Simulation summary

Compound, Symmetry, System, expt., Theory, Remark, Result
CdTl₃ICl₄, C2/m, -, -, r²SCAN+rVV10, -, net moment 0.00 μB/atom
gadolinia, R-3c, -, Gd2O3 (Ia-3): volume 15.70 Å³/atom (diffraction), r²SCAN, -, volume 15.3 Å³/atom
ZnFe₂V, Fm-3m, -, -, r²SCAN, -, largest atomic moment 2.74 μB; magnetisation 0.82 T; size of the spin polarisation at Fermi level 52 %
InMg₄SbTe₄, C222₁, -, -, HSE, -, energy of formation -0.83 eV/atom
Zn₂RuH₆, Fm-3m, -, -, r²SCAN, -, energy of formation 0.04 eV/atom
Be2SeS, P3m1, -, -, HSE, -, net moment 0.00 μB/atom
Ca₃Ba₂Si₂N₆, P-1, -, -, r²SCAN, -, electronic permittivity by r2SCAN 5.12
kesterite SnBeCu₂Se₄, -, -, -, r²SCAN+rVV10, -, energy of formation -0.48 eV/atom
BiTlCs₂Te₃, P2₁3, -, -, r²SCAN+rVV10, -, density 5.74 g/cm³; cohesive energy 2.75 eV/atom
SnIrBr5, P21, -, -, G0W0 with spin-orbit coupling, -, calculated band gap 3.29 eV
BaSi₂O₂N₂, P2₁/c, -, -, r²SCAN, -, bulk modulus 71 GPa
WSi₂P₄, R3m, -, -, r²SCAN, -, density 4.51 g/cm³; energy above competing phases -20 meV/atom; cohesive energy 4.71 eV/atom
Tc2NiRu, Cmcm, "(001) surface, no spin", -, r²SCAN, -, work function 5.13 eV
PdCu₅Se₄, P-4, -, -, r²SCAN, -, volume 17.6 Å³/atom
Mo₆Mg₂GdLiO₁₆, P3m1, -, -, r²SCAN+U, the magnetic order is undecided, net moment 0.27 μB/atom
MgSe, Cmmm, -, -, DD-r²SCANH with spin-orbit coupling, -, excess of the least direct gap over the band gap by DD-r2SCANH 0.04 eV
quicklime, -, -, "formation enthalpy -3.2911 eV/atom (lime, 298 K, calorimetry)", HSEsol, -, energy of formation -3.10 eV/atom
ordered Sc₀.₂₅Al₀.₇₅N, Pmn2₁, -, -, HSE, -, calculated band gap 5.06 eV
AuSrO₂, C2/m, -, -, "derived from the study of a defect (r²SCAN, against HSE06's band edges), and from the study of self-trapping (r²SCAN, with the carrier's self-interaction removed)", -, cost of replacing a hole by a proton -0.67 eV
TlB3O5, P212121, -, -, r²SCAN, -, energy of formation -2.34 eV/atom
Ba2CaH6, Fm-3m, -, -, DD-RSH-CAM with spin-orbit coupling, -, calculated band gap 4.12 eV
LiAlSn2F12, R-3, -, -, r²SCAN, -, net moment 0.00 μB/atom
TiTe₅(041) surface, Cmcm, -, -, r²SCAN+D4, -, surface energy 0.22 J/m2
Y3SiC, Cmcm, -, -, r²SCAN, -, density 4.63 g/cm³; energy above competing phases 16 meV/atom; cohesive energy 5.55 eV/atom; states at Fermi level 0.36 per eV per atom
lead(II) sulfide, C2/c, -, PbS (Fm-3m): electronic permittivity 17.2, r²SCAN, -, electronic permittivity by r2SCAN 11.64
Re₇Pa₄Ge₆, Im-3m, -, -, r²SCAN, -, bulk modulus 207 GPa
Hf2Ti19Al39, Pmmm, -, -, r²SCAN, -, shear modulus 87 GPa; Young's modulus 210 GPa
Ti₁₂Rb₅N₁₈, P2/m, -, -, r²SCAN, -, shear modulus 55 GPa; Young's modulus 146 GPa
Nb₂Zr₇N₁₀, P6₃/mmc, -, -, GGA-PBEsol, -, energy of formation -1.60 eV/atom
Sr₁₂Tl₁₀O₁₇(0001) surface, P-3m1, -, -, r²SCAN, -, ionization energy 5.19 eV
Ta₂BaLi₂O₇, I4/mmm, -, -, r²SCAN, -, calculated least direct gap 3.08 eV
Al₄NiBeO₈, R-3m, -, -, r²SCAN+U, -, shear modulus 132 GPa; Young's modulus 329 GPa